DFT-HSE06 run on LaYRu2Co2B4 (C222) finished: atomic volume = 13.9 Å³/atom
DFT-r2SCAN run on Pb2ZnSeS2 (#15), cell parameters taken from Pb2SnSeS2 finished: computed direct band gap = 0.849 eV
DFT-HSE06 run on intermetallic MgPdCuGa (#216) (remark: doubtful: it includes the strain energy of another functional's geometry) finished: formation enthalpy = -0.53 eV per atom
DFT-PBEsol run on Y2In (P63/mmc), -1.2% uniaxial strain along [1-100] (remark: without LO-TO splitting) finished: highest Γ-point phonon frequency = 171 cm^-1
DFT-HSE06 run on Ge3SSeTe (#8) finished: atomic volume = 24.1 Å³/atom
OFR2 run on intermetallic MgYPdRh (#216) finished: formation enthalpy = -0.69 eV per atom
TM run on B2 MnPd (#221), (001)-plane biaxial strain: +2.4% (remark: not the ground state) finished: density of states N(E) averaged over approximately EF ± 0.2 eV = 0.426 states/eV per atom, spin polarization near the Fermi level = -39.24 %, maximum atom-resolved spin moment = 3.963 μB, mean biaxial stress (tension positive) = 1.446 GPa [experiment: unstrained MnPd (CuAuI type, P4/mmm): ordered moment = 4.4 μB (for Mn, 298 K, neutron diffraction)]
DFT-r2SCAN run on mercury gallium aluminum selenide (HgGaAlSe4) (#82) finished: density = 5.563 g/cm³, mean nearest-neighbor separation = 2.445 Å, lattice constant a = 5.805 Å, lattice constant c = 10.86 Å, average distance d_avg from Se to the 3 nearest atoms = 2.500 Å
rVV10 run on B4Se4Cl3F (#38) finished: formation enthalpy = -0.68 eV per atom
HSE06+D3(BJ) run on TaNbCS2 (#12) finished: computed bandgap energy = 0.00 eV
DFT-r2SCAN run on alpha-quartz SiO2 (P3221), +0.5% uniaxial strain along [0001] finished: E_strained − E_unstrained = 0.102 meV/atom, uniaxial tensile stress (negative in compression) = 0.515 GPa
DFT-PBEsol run on cobalt iron silicide (Co2FeSi) (#225), -3.6% [001] uniaxial strain (remark: without LO-TO splitting) finished: highest Γ-point phonon frequency = 340 cm^-1
HLE16 run on scandium gallium oxide (Sc3GaO6) (#148) finished: direction-averaged optical dielectric constant = 4.214, direction-averaged n(0) = 2.053, birefringence Δn (ne − no) = -0.024
rVV10 run on cinnabar (mercury sulfide) (#154), (11-20)-plane biaxial strain: -0.8% finished: atomic volume = 24.8 Å³/atom [experiment: unstrained HgS (P3221): volume = 23.55 Å³/atom (diffraction)]
HSE06+BSE run on Cs2ThI4Br2 (#12) (remark: doubtful) finished: lowest direct exciton binding energy = 1.275 eV, lowest optically allowed excitonic transition energy = 3.009 eV, real part of the complex refractive index at 589 nm with excitonic effects = 2.134
PET-OMat-S (machine-learned potential) run on intermetallic CoNi3 (#139) finished: bulk modulus K = 192 GPa
DFT-r2SCAN run on intermetallic NiAg2Zn3 (#123) finished: density = 9.161 g/cm³, mean nearest-neighbor separation = 2.619 Å, lattice constant a = 2.876 Å, lattice constant c = 10.31 Å, mean distance d_avg of the 13 nearest atoms from the Ag site = 2.840 Å
SevenNet-0+D3(BJ) (machine-learned potential) run on titanium tin platinum sulfide (TiSnPtS6) (#146), (0001)-plane biaxial strain: +1.2% (remark: doubtful: it relaxed to a cell whose proportions differ from the given one's by over 8%; without LO-TO splitting) finished: highest Γ-point phonon frequency = 326 cm^-1
DFT-PBEsol run on HfSn2GeO8 (#65) finished: frequency of the lowest Γ-point optical mode (negative values denote imaginary frequencies) = 84.12 cm^-1, direction-averaged optical dielectric constant = 4.686, isotropic average of the lattice thermal conductivity tensor at 300 K = 15.61 W/(m K), mean κ_lat of the monoisotopic crystal at T = 300 K = 15.91 W/(m K), direction-averaged n(0) = 2.165
MN12-SX run on B4 magnesium selenide, (10-10)-plane biaxial strain: -4.5% finished: computed direct band gap = 3.696 eV [experiment: unstrained MgSe (zincblende, F-43m): band gap = 4.0 eV]
PET-OMat-S (machine-learned potential) run on InAlO3 (R3m), at 3 GPa finished: atomic volume = 11.1 Å³/atom
DFT-PBEsol run on zirconium gallium antimonide (Zr6GaSb) (#200) finished: ν (Hill average) = 0.319, longitudinal sound velocity vl (polycrystalline) = 4.825 km/s, vt (polycrystal) = 2.485 km/s, ΘD (elastic) = 301.5 K
SevenNet-l3i5 (machine-learned potential) run on Mg2Co3Ga (R-3m), -1% biaxial strain in the (0001) plane (remark: without LO-TO splitting) finished: highest Γ-point phonon frequency = 321 cm^-1
RPA@r²SCAN run on PtPd (I41/amd) finished: energy relative to the CuPt-type phase = 44.12 meV/atom
DFT-r2SCAN run on MgCdS2 (P4/mmm), on the lattice of MgCdSe2 finished: mean nearest-neighbor separation = 2.797 Å, mean distance d_avg of the 6 nearest atoms from the S site = 2.798 Å
r²SCAN+D3(BJ) run on InGaS3 (Cmc21), -2% uniaxial strain along [100] finished: lattice constant a = 3.687 Å, length of lattice vector b = 19.40 Å, lattice constant c = 6.179 Å, density = 4.219 g/cm³, mean nearest-neighbor separation = 2.322 Å, minimum distance from S to its nearest neighbors = 2.230 Å [experiment: InGaS3 (Cmc21): a = 3.811, b = 19.06, c = 6.194 Å (on the paper's own axes)]
DFT-HSE06 run on Ca2ZnAl (Cmcm) finished: atomic volume = 25.7 Å³/atom
EAM (force field) run on intermetallic MoWCo6 (#65) finished: maximum phonon frequency at Γ (simulation cell) = 293.0 cm^-1, mixing enthalpy with respect to I4/mmm MoCo3 and I4/mmm WCo3 = -1.007 meV/atom
MACE-MPA-0 (machine-learned potential) run on Hg5S4Se (#160) (remark: without LO-TO splitting) finished: highest Γ-point phonon frequency = 257 cm^-1
PET-OMat-S (machine-learned potential) run on intermetallic BaPt2In (#166) finished: second-order elastic constant C44 = 15.87 GPa, ν (Hill average) = 0.301, longitudinal sound velocity vl (polycrystalline) = 2.759 km/s, vt (polycrystal) = 1.472 km/s, ΘD (elastic) = 164.4 K
optPBE-vdW run on cadmium yttrium nitride (CdY3N) (#47) finished: density of states N(E) averaged over approximately EF ± 0.2 eV = 0.749 states/eV per atom
DFT-PBEsol run on strontium titanium fluoride (SrTiF5) (#15) finished: maximum atom-resolved spin moment = 0.734 μB